Zr₂Nb₂Ge₃ (C2/m) was studied in GGA-PBEsol, where its atomic volume equals 18.0 Å3/atom.
Within MACE-MPA-0 (machine-learned potential), ScZr₃Co₈ (R3m) is found to have a formation energy per atom of -0.32 eV/atom.
NaS (Cmce) was studied in HSE03, where its conduction-band effective mass equals 0.58 mₑ.
Within HSE, Mn₂AlPt (P4/mmm) (remark: not the ground state; without LO-TO splitting) is found to have a highest Γ-point phonon frequency of 304 cm-1.
Hf₄ZrS₈Te₂ (C2/m) was studied in r2SCAN+D3(BJ), where its atomic volume equals 24.8 Å3/atom.
Within GGA-PBEsol, MnB₂ (P6/mmm) (remark: not the ground state) is found to have an atomic volume of 7.3 Å3/atom. Measurements on it find a volume of 7.93 Å³/atom (diffraction).
Co₂IrSi₂ (P3m1) was studied in GGA-PBEsol, where its formation energy per atom equals -0.15 eV/atom.
Within GGA-PBEsol, Zn₇Al₃ (C2/m) is found to have a frequency of the lowest Γ-point optical mode (negative values denote imaginary frequencies) of 72.59 cm-1.
PuSb (P4/mmm) was studied in MACE-MPA-0 (machine-learned potential), where its ΔE relative to Pm3̄m equals -11.94 meV atom⁻¹.
TaRuAl (Amm2) was studied in SCAN, where its formation energy per atom equals -0.42 eV/atom.
Cu₂TiSe₂Te (Imm2) (fixed Cu₂SnSe₂Te cell) was studied in HSEsol, where its calculated direct band gap equals 1.371 eV.
chalcopyrite CuAlS2 (I-42d) was studied in GGA-PBEsol, where its elastic stiffness coefficient c33 equals 122.6 GPa, its elastic stiffness coefficient c44 equals 48.76 GPa, its Poisson's ratio from the Hill-averaged bulk and shear moduli equals 0.327, its v_L (polycrystal) equals 6.246 km/s, its speed of sound (shear waves, polycrystal) equals 3.167 km/s and its θ_D from elastic constants equals 401.9 K.
Ti₃VSiC₂ (Cmcm) was studied in r2SCAN+SOC, where its DOS near E_F (about ±0.4 eV) equals 0.397 states/eV per atom.
Within SevenNet-0 (machine-learned potential), Mg3MoN4 (Pmn21) is found to have an atomic volume of 13.1 Å3/atom.
Within r²SCAN, MgIrRuCoC (Pmmm) is found to have a bulk modulus of 239 GPa.
Within MACE-MPA-0 (machine-learned potential), Sc₃Se₂S (Immm) is found to have a bulk modulus of 77 GPa.